DFT results

* rhombohedral aluminium carbide, +2.25% shear strain between [0001] and [11-20]: DFT (LDA) hole eff. mass (directional harmonic avg.) 0.766 m0, total energy per atom referenced to zero strain 1.939 meV atom⁻¹, stress in shear 2.447 GPa
* Ga4Se3S (space group Cm), +2.25% shear strain between [010] and [100]: HSE06@PBE theoretical Eg^dir 1.888 eV
* RuNi5Si6 (space group Pmm2): DFT-HSE06 mean density of states in a window of roughly ±0.4 eV centred on EF 0.182 states/eV per atom
* SrMnSb2 (space group P4/nmm), -0.75% biaxial strain in the (001) plane: TPSS max. atomic spin moment ms 3.801 Bohr magnetons [experiment: unstrained SrMnSb2 (orthorhombic Pnma): ordered moment = 3.8 μB (for Mn, neutron diffraction)]